Simulation summary

r2SCAN+D4 predicts that hexagonal Bi2Ge2Te5 has an E_form of -0.1 eV per atom. In the lab, it shows a formation enthalpy of -210 kJ/mol (powder, 298 K, EMF of concentration cells). r²SCAN predicts that Cu2YKO4 (space group P4/mmm, #123) has a largest atomic magnetic moment of 0.47 μ_B, a μ_0M_s of 0.00 T and an energy of the lowest non-ferromagnetic order relative to the ferromagnetic state of -40 meV per magnetic atom. HSE06 gives Au3Br2 (space group Cmcm, #63) a computed E_gap of 2.1 eV. PBEsol+DMFT at 600 K with a fixed double counting predicts that γ-Co2SiO4 (double counting: fixed, kelvin: 600) has a minimum of the magnetic-ion character at the VBM and at the CBM (DMFT, 0 if gapless or if the gap is set by a wide band) of 63 %. r²SCAN gives RuB3 (space group P-6m2, #187) an E_form of -0.2 eV per atom. PBE force theorem, Monte Carlo gives VCrF6 (space group R-3, #148) (transition: Curie) a TC (magnetic force theorem) of 122 K. optB86b-vdW predicts that IrTeBr (space group Pnma, #62) has an E_form of -0.1 eV per atom. HSE06 gives NaSe (space group P63/mmc, #194) a computed E_gap of 1.4 eV. r2SCAN+U predicts that CoF4 (space group P3, #143) has an atomic volume of 16 Å^3/atom. r2SCAN+D4 predicts that H4POBr (space group Cm) has a theoretical density of 2.05 g/cc and an energy above the convex hull of competing phases of 136 meV atom⁻¹. GGA-PBE predicts that CrGd2S4 (space group I-42d, #122) has a computed smallest direct gap of 0.40 eV. r²SCAN predicts that CoFeO2(OH)2 (space group P-1) has a shear modulus μ of 116 GPa and a Young modulus of 287 GPa. r2SCAN+rVV10 predicts that CuMg2GaS4 (space group I-4) has a theoretical density of 3.16 g/cc, an energy above the convex hull of competing phases of 50 meV atom⁻¹ and an atomization energy per atom of 4.04 eV per atom. r2SCAN+U gives Fe2MnGeO6 (space group R3, #146) a computed smallest direct gap of 1.88 eV. r2SCAN+D3 predicts that MgOHBr (space group P63mc, #186) has an atomic volume of 14 Å^3/atom. DD-r2SCANH with spin-orbit coupling gives SrHf(BO3)2 (space group P-31c) a computed E_gap of 8.8 eV.